Simulation summary

[r²SCAN] NdBC (I4mm, No. 107): atomic volume = 17 Å³/atom
[LAK] B1 SrS: atomic volume = 28 Å³/atom; vs experimental value: volume = 27.27 Å³/atom (diffraction)
[rigid-ion Morse (force field)] Li8SiGeO8 (Amm2, No. 38): atomic volume = 10 Å³/atom
[LDA] B6N5As (P-62m, No. 189): atomic volume = 10 Å³/atom
[r²SCAN] Li4Nb3Mn3Te2O16 (Cm, No. 8) (remark: not the ground state): atomic volume = 12 Å³/atom
[GGA-PBEsol] TlGaPAs (Pmm2, No. 25): atomic volume = 25 Å³/atom
[GGA-PBEsol] Ni4MgGa (P-6m2, No. 187), under 10 GPa pressure: atomic volume = 11 Å³/atom
[SevenNet-l3i5 (machine-learned potential)] Cs2Pt3S2Se2 (Fmm2, No. 42), under uniaxial strain of +3% in the [100] direction: atomic volume = 30 Å³/atom
[GGA-PBE] MgZnAl4Te8 (F-43m, No. 216): atomic volume = 29 Å³/atom
[GGA-PBEsol] Sr2LaNbO6 (Pmm2, No. 25), biaxially strained by -3% in the (001) plane: atomic volume = 17 Å³/atom
[MACE-MPA-0 (machine-learned potential)] Co6PbSb (P4/mmm, No. 123): atomic volume = 13 Å³/atom
[CHGNet 0.3.0 (machine-learned potential)] MnNb2O6 (P42/mnm, No. 136), under uniaxial strain of -1.6% in the [110] direction: atomic volume = 12 Å³/atom; vs experimental value: unstrained MnNb2O6 (Pbcn): volume = 11.73 Å³/atom (diffraction)
[MACE-MPA-0 (machine-learned potential)] Cs2TaNbO6 (P4/mmm, No. 123): atomic volume = 14 Å³/atom
[rev-vdW-DF2] rock-salt PbSe (Fm-3m, No. 225), starting from the orthorhombic Pnma phase: atomic volume = 29 Å³/atom; vs experimental value: volume = 28.67 Å³/atom (298 K, diffraction)
[MS2] TiTaNbCo9 (P4mm, No. 99), biaxially strained by +2% in the (001) plane: atomic volume = 12 Å³/atom
[r²SCAN] wurtzite CdS (P63mc, No. 186): atomic volume = 25 Å³/atom; vs experimental value: volume = 25.12 Å³/atom (diffraction)
[r2SCAN+D3(BJ)-ATM] P4O3S3 (C2): atomic volume = 19 Å³/atom
[PET-MAD-S 1.6 (machine-learned potential)] Na2PbClF6 (Fm-3m): atomic volume = 21 Å³/atom
[r²SCAN] LuAlO3 (R32): atomic volume = 11 Å³/atom
[non-SCC DFTB (tight binding)] orthorhombic tridymite (SiO2) (C2221, No. 20), under uniaxial strain of +0.5% in the [100] direction: atomic volume = 14 Å³/atom; vs experimental value: unstrained SiO2 (C2221): volume = 15.08 Å³/atom (diffraction)
[PET-OMat-S (machine-learned potential)] D023 HfAl3, under uniaxial strain of +1% in the [001] direction: atomic volume = 17 Å³/atom
[SevenNet-0 (machine-learned potential)] SnGe3SeTe3 (Cm, No. 8): atomic volume = 29 Å³/atom
[GGA-PBE] BaO2 (I41/amd, No. 141): atomic volume = 25 Å³/atom; vs experimental value: BaO2 (I4/mmm): volume = 16.52 Å³/atom (diffraction)
[LDA] spinel Sn3N4, under 12 GPa pressure: atomic volume = 12 Å³/atom
[GGA-PBE] W2CrO9 (Cmmm, No. 65): atomic volume = 15 Å³/atom
[GGA-PBE] C11b NbSi2 (I4/mmm), +1% biaxial strain in the (001) plane: atomic volume = 15 Å³/atom; vs experimental value: unstrained NbSi2 (P6222): volume = 14.60 Å³/atom (diffraction)
[rev-vdW-DF2] AlBN2 (C2/m, No. 12), under 3 GPa pressure: atomic volume = 10 Å³/atom
[GGA-PBEsol] B4 MgS: atomic volume = 23 Å³/atom; vs experimental value: MgS (Fm-3m): volume = 17.61 Å³/atom (diffraction)
[PET-OMat-S (machine-learned potential)] ordered In0.5Al0.5P (R3m, No. 160), under 8 GPa pressure: atomic volume = 21 Å³/atom
[GGA-PBEsol] K2WAgF6 (Fm-3m): atomic volume = 17 Å³/atom
[r²SCAN] C15 ScAl2 (Fd-3m, No. 227): atomic volume = 18 Å³/atom
[PET-MAD-S 1.6+D3(BJ) (machine-learned potential)] defect chalcopyrite CdAl2S4, biaxially strained by +2% in the (110) plane: atomic volume = 23 Å³/atom; vs experimental value: unstrained CdAl2S4 (I-4): volume = 22.82 Å³/atom (diffraction)